Within hybrid DFT (HSE06), cesium tin fluoride in #161 is found to have a calculated band gap of 4.72 eV.
Fe3ZnC in #166 was studied in DFT (r2SCAN), where its calculated band gap equals 0.00 eV.
Within hybrid DFT (HSE06), Na3Al2As3 in #59 is found to have a calculated band gap of 1.00 eV.
Rb3NbS4 in #217 was studied in hybrid DFT (HSE06), where its calculated band gap equals 3.22 eV.
Within DD-r2SCANH with spin-orbit coupling, bismuth triborate in #29 is found to have a calculated band gap of 5.35 eV. When BiB3O6 (C2) is measured, the band gap is 4.55 eV (single crystal).
lead molybdate in #141 was studied in hybrid DFT (HSE06), where its calculated band gap equals 3.97 eV.
RaPbW2O8 in #82 was studied in hybrid DFT (HSE06), where its calculated band gap equals 5.06 eV.
Within hybrid DFT (HSE06), La2SnS5 in Pbam is found to have a calculated band gap of 0.58 eV.